DFT results

DFT (PBEsol) gives Ti2MoWC2 (P3m1) (2 + 2 superlattice) a mass density of 8.985 g/cm3, an average nearest-neighbor distance ⟨d_NN⟩ of 2.103 angstrom, a lattice constant a of 2.985 angstrom, a c-axis length of 19.14 angstrom, an average distance between Mo and its 3 nearest neighbours of 2.108 angstrom and an average distance between W and its 3 nearest neighbours of 2.117 angstrom. DFT (PBEsol) predicts that MnNi6Co (Amm2) has a mass density of 9.111 g/cm3, an average nearest-neighbor distance ⟨d_NN⟩ of 2.436 angstrom, a lattice constant a of 3.483 angstrom, a cell length b of 6.990 angstrom, a c-axis length of 6.978 angstrom and an average distance between Ni and its 8 nearest neighbours of 2.457 angstrom. DFT-LDA gives BaSrPt2As2 (P-3m1) (1 + 1 superlattice) a mass density of 8.913 g/cm3, an average nearest-neighbor distance ⟨d_NN⟩ of 2.745 angstrom, a lattice constant a of 4.246 angstrom, a c-axis length of 9.130 angstrom, an average distance between Sr and its 12 nearest neighbours of 3.281 angstrom and an average distance between Ba and its 12 nearest neighbours of 3.420 angstrom. DFT (PBEsol) predicts that InGaAlAs3 (Pm) (1 + 1 superlattice) has a mass density of 4.911 g/cm3, an average nearest-neighbor distance ⟨d_NN⟩ of 2.488 angstrom, a lattice constant a of 7.129 angstrom, a cell length b of 4.112 angstrom, a c-axis length of 10.06 angstrom and an angle β between the conventional lattice vectors a and c of 90.11 °. DFT (PBEsol) gives InGa2AlP4 (Pm) a mass density of 3.921 g/cm3, an average nearest-neighbor distance ⟨d_NN⟩ of 2.379 angstrom, a lattice constant a of 6.798 angstrom, a cell length b of 3.927 angstrom, a c-axis length of 6.815 angstrom and an angle β between the conventional lattice vectors a and c of 109.4 °. DFT (PBE) predicts that ScAlN2 (P4/mmm) has a mass density of 4.066 g/cm3, an average nearest-neighbor distance ⟨d_NN⟩ of 2.166 angstrom, a lattice constant a of 3.063 angstrom, a c-axis length of 4.351 angstrom and an average distance between Al and its 6 nearest neighbours of 2.169 angstrom. DFT (PBE) gives W2HfTiO8 (Pmmm) (1 + 1 superlattice) a mass density of 8.541 g/cm3, an average nearest-neighbor distance ⟨d_NN⟩ of 2.014 angstrom, a lattice constant a of 2.970 angstrom, a cell length b of 6.772 angstrom, a c-axis length of 6.981 angstrom and an average distance between Ti and its 6 nearest neighbours of 2.048 angstrom. PBE+D3(BJ) gives PtPdTe2S2 (Pm) a mass density of 8.625 g/cm3, an average nearest-neighbor distance ⟨d_NN⟩ of 2.529 angstrom, a lattice constant a of 4.711 angstrom, a cell length b of 3.824 angstrom, a c-axis length of 6.634 angstrom and an angle β between the conventional lattice vectors a and c of 90.54 °. Measurements on Ni3Pt (Pm-3m) find a = 3.646 Å (295 K). DFT (PBE) gives L12 Ni3Pt (Pm-3m) a mass density of 12.63 g/cm3, an average nearest-neighbor distance ⟨d_NN⟩ of 2.584 angstrom, a lattice constant a of 3.654 angstrom and an average distance between Pt and its 12 nearest neighbours of 2.584 angstrom. DFT (PBEsol) gives Y2Fe2CuNi6Pt (P-6m2) (1 + 1 superlattice) a mass density of 8.962 g/cm3, an average nearest-neighbor distance ⟨d_NN⟩ of 2.477 angstrom, a lattice constant a of 4.932 angstrom, a c-axis length of 7.919 angstrom, an average distance between Pt and its 6 nearest neighbours of 2.498 angstrom and an average distance between Cu and its 6 nearest neighbours of 2.405 angstrom. DFT-LDA gives CoNi3Al4Si4 (Cm) (2 + 2 superlattice) a mass density of 4.689 g/cm3, an average nearest-neighbor distance ⟨d_NN⟩ of 2.318 angstrom, a lattice constant a of 12.69 angstrom, a cell length b of 3.856 angstrom, a c-axis length of 6.681 angstrom and an angle β between the conventional lattice vectors a and c of 99.44 °. DFT (PBE) gives NaBiTeSe (P3m1) (1 + 1 superlattice) a mass density of 4.819 g/cm3, an average nearest-neighbor distance ⟨d_NN⟩ of 2.896 angstrom, a lattice constant a of 5.102 angstrom, a c-axis length of 6.704 angstrom, an average distance between Te and its 4 nearest neighbours of 2.934 angstrom and an average distance between Se and its 4 nearest neighbours of 2.995 angstrom.